{"compound": "tetragonal AgPtLu2", "space_group": "P4/mmm", "method": "SCAN", "V/N [Å^3/atom]": 20.3}
{"compound": "orthorhombic BSeF", "space_group": "Amm2", "method": "HSE06+D3", "V/N [Å^3/atom]": 20.9}
{"compound": "cubic IrScMgSi", "space_group": "F-43m", "method": "PET-OMat-S (machine-learned potential)", "V/N [Å^3/atom]": 15.6}
{"compound": "monoclinic Zr2Cu", "space_group": "C2/m", "system": "at p = 7.5 GPa", "method": "DFT-PBEsol", "V/N [Å^3/atom]": 17.7, "observed": "Zr2Cu (I4/mmm) at ambient pressure: volume 19.33 Å³/atom (diffraction)"}